First-principles data

We ran HSE06 hybrid DFT on half-Heusler ZrPtSn and found that its calculated direct band gap is 2.15 eV.
We ran r2SCAN meta-GGA on Mo5 O8 Sr1 (P21/c) and found that its calculated direct band gap is 0.24 eV.
In the lab, Bi4O7 (P-1) shows a band gap of 1.89 eV (optical gap quoted from earlier work). We ran r2SCAN meta-GGA on Bi4O7 (P-1) and found that its calculated direct band gap is 1.66 eV.
Experiment gives ThOTe (P4/nmm) an optical gap of 1.45 eV (at an unstated temperature, by optical absorption, on a single crystal) and a density of 9.72 g/cm³ (PbFCl type, X-ray density, X-ray diffraction). We ran HSE06 hybrid DFT on thorium oxide telluride (ThOTe) (P4/nmm) and found that its calculated direct band gap is 1.42 eV, its calculated electronic band gap E_g with SOC included is 1.05 eV, its density is 8.51 g cm⁻³ and its E_compound − E_competing phases is -81 meV per atom.
When Be2 Mg1 Te3 (Cc) is calculated with HSE06 hybrid DFT, the calculated direct band gap is 3.13 eV and the calculated electronic band gap E_g with SOC included is 2.50 eV.
When SrCa2Ti2O7 (Cmc21) is calculated with HSE06 hybrid DFT, the calculated direct band gap is 3.76 eV, the density is 4.28 g cm⁻³ and the E_compound − E_competing phases is 26 meV per atom.
We ran HSE06 hybrid DFT on Al2 Mo1 O6 (P42/mnm) and found that its calculated direct band gap is 2.34 eV, its calculated electronic band gap E_g with SOC included is 2.34 eV, its density is 4.77 g cm⁻³ and its E_compound − E_competing phases is 107 meV per atom.
We ran HSE06 hybrid DFT on N2 W1 Zn1 (P63/mmc) and found that its calculated direct band gap is 2.39 eV.
We ran HSE06 hybrid DFT on double perovskite La2MgGeO6 and found that its calculated direct band gap is 6.24 eV, its density is 6.69 g cm⁻³ and its E_compound − E_competing phases is 3 meV per atom.
We ran HSE06 hybrid DFT on Ge1 S4 Si1 (I-4) and found that its calculated direct band gap is 3.79 eV and its calculated electronic band gap E_g with SOC included is 3.47 eV.
When MnZr4(PO4)6 (R-3) is calculated with HSE06 hybrid DFT, the calculated direct band gap is 5.82 eV.
When Ga1 In1 O5 Zn2 (P63/mmc) is measured, the band gap is 3.16 eV (powder, diffuse reflectance). When Ga1 In1 O5 Zn2 (P63/mmc) is calculated with HSE06 hybrid DFT, the calculated direct band gap is 3.06 eV.
When K2 Sn1 Te4 Zn1 (I-42m) is calculated with HSE06 hybrid DFT, the calculated direct band gap is 1.60 eV.
We ran HSE06 hybrid DFT on phenakite-type beryllium phosphorus nitride and found that its calculated direct band gap is 5.91 eV, its density is 3.27 g cm⁻³ and its E_compound − E_competing phases is -102 meV per atom.
We ran HSE06 hybrid DFT on orthorhombic lanthanum indium oxide (Pnma) and found that its calculated direct band gap is 4.34 eV, its calculated electronic band gap E_g with SOC included is 4.34 eV, its density is 7.16 g cm⁻³ and its E_compound − E_competing phases is -15 meV per atom.
We ran HSE06 hybrid DFT on Ba3Te2O9 (P63/mmc) and found that its calculated direct band gap is 4.53 eV.
We ran r2SCAN meta-GGA on In1 Na1 Sn2 (P212121) and found that its calculated direct band gap is 0.63 eV.
When As3 F1 Mg5 O12 (P63/m) is calculated with HSE06 hybrid DFT, the calculated direct band gap is 5.75 eV.
When Sc2 Sn1 Te4 (Pnma) is calculated with HSE06 hybrid DFT, the calculated direct band gap is 1.30 eV.
When Ba1 Ga1 O7 Y1 Zn3 (P63mc) is calculated with r2SCAN meta-GGA, the calculated direct band gap is 2.86 eV.
When monoclinic hafnium molybdate (C2/c) is calculated with r2SCANh, the calculated direct band gap is 4.28 eV, the calculated electronic band gap E_g with SOC included is 4.20 eV, the density is 5.86 g cm⁻³ and the E_compound − E_competing phases is -9 meV per atom.
We ran HSE06 hybrid DFT on Ag1 As1 O4 (C2/c) and found that its calculated direct band gap is 2.83 eV.
When sodalite-type Ca4Al6O12S (I-43m) is calculated with HSE06 hybrid DFT, the calculated direct band gap is 4.95 eV.
When Ho2 I2 Sn1 (P-3m1) is calculated with HSE06 hybrid DFT (remark: 4f levels left out), the calculated direct band gap is 0.79 eV and the calculated electronic band gap E_g with SOC included is 0.06 eV.